DFT results

DFT-r2SCAN gives monoclinic VW3GeSi7 (#8) a mean distance between the vanadium site and the 10 closest atoms of 2.596 Å.
DFT-PBE gives monoclinic CrNaTeS4 (#10) a shortest S–neighbor distance in the first coordination shell of 2.436 Å and a maximum first-shell S–neighbour separation r_max of 2.975 Å.
PET-OMat-S (machine-learned potential) predicts that GaAlAsSb (R3m) (-2% biaxial strain in the (0001) plane) (remark: without LO-TO splitting) has a highest-frequency Γ mode without LO–TO splitting of 350 cm-1.
Measurements on SiO2 (P42/mnm) find an optical gap of 8.75 eV (single crystal, 290 K, optical absorption threshold). PBE+D3(BJ) predicts that tetragonal SiO2 (#141) has a calculated minimum direct band gap of 6.484 eV.
DFT-HSE06 predicts that cubic CrTi3N4 (#221) has a calculated bandgap of 0.00 eV.
DFT-PBEsol gives orthorhombic ordered In0.5Al0.5Bi (#38) a V/N of 27.2 Å³ per atom.
As measured, unstrained AlCo2Ti (Fm-3m) has an ordered moment of 0.35 μB (for Co). DFT-PBE gives tetragonal AlCo2Ti (#123) (under biaxial strain of +3% in the (110) plane) (remark: doubtful) a N(E) within ~0.2 eV of E_F of 0.585 states/eV per atom, a maximum local spin moment of 0.583 Bohr magnetons and an average of the two in-plane principal stresses (tension taken as positive) of 8.122 GPa.
PBE+D3(BJ) predicts that orthorhombic Mo2WNbSe8 (#44) (under biaxial strain of +0.75% in the (010) plane) has a maximum first-shell Se–neighbour separation r_max of 2.590 Å and a lattice strain Δd/d_0 of the (010) planes of -0.288 %.
SevenNet-0 (machine-learned potential) predicts that tetragonal RuZrSr2O6 (#123) has a lowest optical-branch frequency at the BZ center (negative for an imaginary mode) of -145.4 cm-1.
DFT-PBE gives CoNiC2 (Amm2) a V/N of 8.1 Å³ per atom.
DFT-PBEsol predicts that HgZnS2 (P63mc) (+2.4% uniaxial strain along [11-20], other dimensions held) has a lowest optical-branch frequency at the BZ center (negative for an imaginary mode) of 25.55 cm-1.
DFT-PBE predicts that InGa3Al2N6 (Cm) has a cell parameter a of 11.97 Å, a lattice parameter b of 3.240 Å, a c of 7.713 Å, a D_calc of 5.311 g/cc, an avg. NN distance r_NN of 1.945 Å and a conventional unit-cell parameter β of 105.0 °.